Relaxed structures from a DFT study of interstitial Mn in BaTiO3 (P4mm)

They can include metastable forms and reference structures, such as a clean host or a free molecule. Learned potentials proposed many of the starting structures, and made any amorphous part.

A periodic cell (Ba12MnO36Ti12, charge +2, atomic moments summing to 2.9 μB), relaxed in DD-RSH-CAM with forces of up to 0.17 eV/Å left:
61
Lattice="-3.972 -7.944 -4.1134 3.972 -7.944 4.1134 -7.944 3.972 4.1134" pbc="T T T"
Ti -6.046 -5.903 -2.219
O -2.019 -11.881 -2.045
O -3.977 -9.847 -2.019
Mn -3.996 -7.953 -2.017
O -5.892 -7.946 -1.997
O -2.099 -7.945 -1.998
O -3.987 -6.057 -1.983
O -7.922 -5.983 -2.03
O -2.031 -4 -2.036
Ba -3.983 -11.847 -0.027
Ba -0.083 -7.931 -0.03
Ba -7.969 -3.982 -0.048
Ba -3.992 -4.035 -0.015
O -2.01 -13.895 0.112
O -9.935 -5.97 0.087
O -1.997 -1.995 0.118
O -5.933 -9.883 0.18
O -2 -9.934 0.225
O -5.98 -5.959 0.229
O -1.987 -5.937 0.23
O -5.961 -2.028 0.156
Ba -3.961 -7.904 0.582
Ti -9.891 -6.023 1.874
Ti -5.983 -1.999 1.944
Ti -2.068 -2.046 1.908
Ti -9.897 -1.93 1.894
O -5.934 -11.92 2.047
Ti -1.972 -9.965 2.008
Ti -5.988 -9.93 1.957
O 1.915 -7.941 1.998
Ti -6.009 -5.904 2.017
Ti -1.933 -5.92 2.025
O -1.966 -11.954 2.136
O 0.003 -9.971 2.128
O -8.004 -5.924 2.116
O 0.017 -5.905 2.107
O -6.001 -3.946 2.149
O -1.957 -3.922 2.138
O -7.986 -1.991 2.089
O -3.954 -1.975 2.106
O -5.945 0.002 2.063
O -3.954 -9.95 2.187
O -5.994 -7.934 2.194
O -1.93 -7.93 2.201
O -3.98 -5.894 2.209
Ba -3.992 -3.96 4.046
Ba -7.974 0.023 4.037
Ba -7.99 -7.965 4.051
Ba 0.012 -7.957 4.064
Ba -3.975 -7.936 4.122
Ba -3.937 -0.002 4.065
O -5.984 -9.941 4.232
O -6.038 -5.967 4.22
O -1.938 -5.945 4.211
O -5.991 -1.938 4.197
Ti -6.055 -5.981 5.996
Ti -1.99 -6.01 5.999
Ti -6.022 -1.96 5.981
O -3.973 -6.01 6.111
O -4.003 -1.95 6.152
Ba -4.016 -3.997 7.683

A periodic cell (Ba12MnO36Ti12, charge +1, atomic moments summing to 2 μB), relaxed in DD-RSH-CAM:
61
Lattice="-3.972 -7.944 -4.1134 3.972 -7.944 4.1134 -7.944 3.972 4.1134" pbc="T T T"
Ti -6.019 -5.902 -2.217
O -3.943 -9.848 -2.012
Mn -3.979 -7.958 -2.014
O -2.091 -7.957 -2
O -5.869 -7.946 -2.012
O -3.995 -6.066 -1.979
O -7.902 -5.963 -2.03
O -2.035 -3.993 -2.041
Ba -7.877 -7.95 -0.052
Ba -3.955 -11.839 -0.015
Ba -0.082 -7.943 -0.031
Ba -7.942 -3.966 -0.042
Ba -3.984 -4.034 -0.015
O -1.999 -13.895 0.108
O -9.927 -5.965 0.083
O -5.923 -2.036 0.072
O -1.969 -1.996 0.098
O -5.906 -9.888 0.174
O -1.987 -9.941 0.244
O -5.961 -5.987 0.22
O -1.974 -5.939 0.23
Ba -3.939 -7.917 0.594
Ti -9.883 -6.027 1.87
Ti -2.046 -2.048 1.903
Ti -9.882 -1.935 1.892
Ti -5.962 -9.922 1.966
Ti -5.997 -5.889 2.02
Ti -1.93 -5.918 2.03
Ti -5.955 -1.99 1.964
O -1.94 -11.966 2.138
O -5.925 -11.905 2.053
Ti -1.944 -9.962 2.059
O 0.022 -9.97 2.11
O -8.004 -5.959 2.101
O 0.043 -5.909 2.097
O -1.921 -3.936 2.13
O 1.955 -3.944 2.053
O -8.056 -1.991 2.086
O -3.863 -1.983 2.105
O -5.925 0.099 2.067
O -3.948 -9.956 2.188
O -5.972 -7.979 2.203
O -1.906 -7.93 2.204
O -3.926 -5.91 2.215
O -5.989 -4.057 2.159
Ba -7.983 -7.964 4.042
Ba -3.969 -3.963 4.045
Ba -7.97 0.024 4.023
Ba -3.941 -7.951 4.128
Ba 0.027 -7.967 4.065
O -5.993 -9.948 4.218
O -6.02 -5.992 4.204
O -1.917 -5.93 4.196
O -5.982 -1.935 4.166
Ti -6.022 -5.991 5.989
Ti -1.955 -6.007 6
Ti -6.011 -1.963 5.966
O -3.996 -5.999 6.097
O -6.024 -3.962 6.096
O -4.009 -1.95 6.14
Ba -4.005 -3.992 7.674

A periodic cell (Ba12MnO36Ti12, charge +1), relaxed in DD-RSH-CAM:
61
Lattice="-3.972 -7.944 -4.1134 3.972 -7.944 4.1134 -7.944 3.972 4.1134" pbc="T T T"
Ti -6.02 -5.951 -2.194
Mn -3.871 -7.892 -2.051
O -1.998 -11.907 -2.035
O -3.957 -9.883 -2.008
O -5.908 -7.931 -1.974
O -7.926 -5.972 -2.029
O -3.991 -5.929 -1.976
O -2.005 -3.952 -2.038
Ba -7.97 -3.978 -0.062
Ba -0.047 -7.933 0.001
Ba -4.002 -3.99 -0.015
O -1.996 -13.922 0.125
O -9.955 -5.949 0.111
O -1.987 -1.969 0.125
O -5.932 -9.892 0.169
O -2.011 -9.918 0.178
O -5.97 -5.969 0.21
O -2.012 -5.969 0.163
O -5.958 -2.011 0.15
Ba -4.021 -7.918 0.461
Ti -9.971 -5.953 1.907
Ti -9.996 -2.039 1.933
Ti -2.055 -1.99 1.929
Ti -2.003 -9.96 1.978
Ti -6.014 -9.94 1.961
O 1.941 -7.935 2.011
Ti -6.074 -5.915 2.012
Ti -2.006 -5.922 1.983
Ti -6.043 -1.991 1.952
O -5.952 -11.922 2.063
O -1.991 -11.927 2.115
O -0.001 -9.955 2.1
O -7.945 -5.965 2.121
O 0.021 -5.923 2.086
O -9.833 -3.985 2.117
O -5.982 -3.961 2.134
O -1.963 -3.939 2.118
O -7.925 -1.962 2.09
O -3.922 -1.972 2.112
O -5.933 0.02 2.079
O -3.958 -9.932 2.163
O -5.967 -7.956 2.188
O -1.969 -7.946 2.155
O -3.924 -5.926 2.164
Ba -4.001 -3.962 4.038
Ba -7.993 0.021 4.045
Ba -7.996 -7.971 4.055
Ba -3.998 -7.955 4.122
Ba -0.007 -7.96 4.052
Ba -0.014 -3.937 4.081
Ba -3.981 0.005 4.074
O -6.012 -9.974 4.249
O -6.008 -5.975 4.2
O -1.942 -5.95 4.205
O -5.981 -1.939 4.192
Ti -6.048 -6.023 5.997
Ti -1.997 -5.997 5.999
Ti -6.04 -1.944 5.991
O -3.959 -5.986 6.125
O -3.979 -1.978 6.166
Ba -4.05 -4.009 7.767
